We ran r²SCAN on Al1 Ge1 O6 Si1 Tl1 (I41/a) and found that its volume is 15 Å³ per atom.

We ran r²SCAN on Mo1 O6 Sr3 (P21/c) and found that its volume is 14 Å³ per atom.

We ran r2SCAN+rVV10 on Hf1 Mg1 S3 (R-3) and found that its volume is 21 Å³ per atom.

When Al2 Mg1 O10 Ti3 (Cm) is calculated with r²SCAN, the volume is 11 Å³ per atom.

We ran r²SCAN on Al3 Ru1 (P42/mnm) and found that its volume is 17 Å³ per atom.

We ran r²SCAN on TiNbO2 (R-3m) and found that its volume is 12 Å³ per atom.

When Ge4 O16 Sn3 Ti1 (P2) is calculated with r²SCAN, the volume is 10 Å³ per atom.

As measured, As2S3 (P21/c) has a volume of 23.14 Å³/atom (diffraction). When arsenic(III) sulfide (C2/c) is calculated with r2SCAN+rVV10, the volume is 25 Å³ per atom.